Formula	Space group	System	observed	Functional	Remark	Result
PtS2	P-3m1	+3% uniaxial strain along [1-100]	unstrained PtS2 (P-3m1): volume = 18.26 Å³/atom (diffraction)	PBE+D3(BJ)	-	average volume per atom 17.4 Å3/atom
trirutile-type lithium hexafluoromolybdate(IV)	P4_2/mnm	-	volume = 11.21 Å³/atom (diffraction)	DFT (PBEsol)	-	average volume per atom 11.1 Å3/atom
MnMo2CoGe2	P3m1	-	-	DFT (PBEsol)	-	average volume per atom 13.6 Å3/atom
SiO2	P6322	+0.75% biaxial strain in the (11-20) plane	SiO2 (amorphous): electron mass = 0.5 m_e (film, tunnelling effective mass, thermally grown thin oxide, Fowler-Nordheim tunnelling)	PBE+D3	-	conduction-band effective mass 0.56 mₑ
AlB3N4	Imm2	at p = 1 GPa	-	PBE+D3	-	average volume per atom 9.9 Å3/atom
Ir3AgCu4Al8	Cm	-	-	DFT (PBE)	-	theoretical band gap 0.00 eV
Ge3Hf3N8	P-6	-2% biaxial strain in the (0001) plane	-	DFT (r2SCAN)	-	average volume per atom 14.2 Å3/atom
Co2RuSi	Fm-3m	-	-	DFT (r2SCAN)	doubtful	lowest q = 0 optical phonon frequency ν_opt (minus sign if imaginary) 224.4 cm⁻¹